With HSE06@PBE, we obtain for Zr3Se2S4 (P-1) a calculated smallest direct gap of 2.145 eV.
Calculations on cristobalite-type GeO<sub>2</sub> (P4<sub>1</sub>2<sub>1</sub>2) with HSE03 yield a calculated smallest direct gap of 4.659 eV. When GeO2 (rutile, P42/mnm) is measured, the band gap is 4.68 eV (10 K, optical absorption).
With HSE06@PBE, we obtain for zinc-blende GaP (F-43m) a calculated smallest direct gap of 2.720 eV. Measurements on GaP (F-43m) find a smallest direct gap of 2.8 eV.
With DFT (PBE), we obtain for a sheet of ZnWO4 (C2/c) (3 layers) a calculated smallest direct gap of 3.353 eV.
Calculations on AgBiAsI (R3m) with HSE06+D3(BJ) yield a calculated smallest direct gap of 1.069 eV.
Calculations on the Cd1 P4(010) surface (P2<sub>1</sub>/c) (d<sub>slab</sub> = 10.2 Å) with hybrid DFT (HSE06) (remark: doubtful: the cells may differ in a second way, such as a distortion that only some of them made, so their differences needn't come from the stated change) yield a calculated smallest direct gap of 1.062 eV. Experiment gives bulk Cd1 P4 (P21/c) a band gap of 0.91 eV.
Calculations on the (001) surface of galena (PbS) (Fm-3m) (11.8 Å film) with HSEsol yield a calculated smallest direct gap of 1.696 eV. Experimentally, bulk PbS (rocksalt, Fm-3m) has a smallest direct gap of 0.41 eV (300 K).
With HSE06@PBE, we obtain for WSTe (P-3m1) a calculated smallest direct gap of 2.049 eV.
With hybrid DFT (HSE06), we obtain for the As1 In2 Sb1(11-20) surface (P3m1) (d<sub>slab</sub> = 4.5 Å) a calculated smallest direct gap of 2.192 eV. Experimentally, InAs0.50Sb0.50 (alloy, zinc blende, F-43m) has a band gap of 0.11 eV (film, 5 K, magneto-infrared transmission).
Calculations on the (111) surface of cubic diamond (C) (d<sub>slab</sub> = 12.3 Å, hydrogen termination) with HSE06@PBE yield a calculated smallest direct gap of 3.385 eV. Measurements on bulk C (diamond, Fd-3m) find a smallest direct gap of 7.3 eV (298 K).
Calculations on the Br2 Cs2 I4 Sn1(101) surface (I4/mmm) (d<sub>slab</sub> = 13.6 Å) with HSE06@PBE yield a calculated smallest direct gap of 1.404 eV. Experimentally, Br2 Cs2 I4 Sn1 (alloy, Fm-3m) has an optical gap of 1.4 eV (film, UV-vis-NIR absorption edge).
Calculations on the Bi1 Sb3(11-20) surface (R3m) (d<sub>slab</sub> = 8.8 Å) with PBE+D3 (remark: doubtful: the gap is so narrow that the bands may be crossed or inverted) yield a calculated smallest direct gap of 0.227 eV.
With HSE06@PBE, we obtain for MgGeN2 (R-3m) a calculated smallest direct gap of 4.098 eV. Experiment gives MgGeN2 (Pna21) a band gap of 4.28 eV (film, optical transmittance).
With hybrid DFT (HSE06), we obtain for a (100) film of HfO2 (about 9 Å thick, with Ti for the outermost Hf) a calculated smallest direct gap of 3.134 eV.
Calculations on the zinc-blende InN(110) surface (d<sub>slab</sub> = 8.9 Å) with DFT (PBE) yield a calculated smallest direct gap of 0.475 eV. Experimentally, bulk InN (zincblende, F-43m) has a band gap of 0.61 eV (direct).
With PBE+D3, we obtain for the (11-20) surface of Al2PAs (P3m1) (7.9 Å film) a calculated smallest direct gap of 1.855 eV.